Calculations on V5S9 [No. 5] with r2SCAN meta-GGA yield a mean surface energy of the equilibrium shape of 0.25 J/m², a share of the equilibrium shape on its main form of face of 64 %, a flatness of the equilibrium shape of 1.5, an elongation of the equilibrium shape of 1, a sphericity of the equilibrium shape of 0.79 and a formation energy of a 5 nm particle of -1.048 eV per atom.

With r2SCAN+rVV10, we obtain for ordered Hf0.25Ti0.75O2 [No. 2] a density of 6.17 g/cm³, an energy above competing phases of 40 meV/atom and a cohesive energy of 7.15 eV/atom.

With HSE06 hybrid DFT, we obtain for RbCu2Br3 [Pnma] a calculated least direct gap of 3.42 eV.

With HSE06 hybrid DFT, we obtain for BaSn(BO3)2 [No. 148] a calculated least direct gap of 6.00 eV and a calculated band gap with spin-orbit coupling of 5.72 eV.

Calculations on PtSeO3 [No. 12] with r2SCAN+rVV10 yield a bulk modulus of 50 GPa.

Calculations on Nb2FeAl3 [Cmcm] with r2SCAN meta-GGA yield a largest atomic moment of 2.43 μB, a magnetisation of 0.34 T, a size of the spin polarisation at Fermi level of 18 % and a lead of parallel spins over the best other order of 29 meV per magnetic atom.

Calculations on Mg2NiO4 [No. 65] with r2SCAN+U yield a volume of 10 Å³/atom.

With r2SCAN meta-GGA, we obtain for Sr5NiPd2Zn2 [No. 62] a volume of 29 Å³/atom.

Calculations on scandium aluminate (ScAlO3) [No. 185] with r2SCAN meta-GGA yield a volume of 10 Å³/atom. Experiment gives ScAlO3 (Pnma) a volume of 9.30 Å³/atom (293 K, diffraction).

With HSE06 hybrid DFT, we obtain for ZrSnO3 [P21/c] a magnetic moment of 0.0 μB/atom.

Calculations on the (11-1) facet of Al3VO6 [No. 7] with r2SCAN+U yield a surface energy of 1.7 J/m2.

Calculations on TlErZnS3 [No. 160] with HSE06 hybrid DFT (remark: 4f levels left out) yield a calculated band gap of 2.1 eV.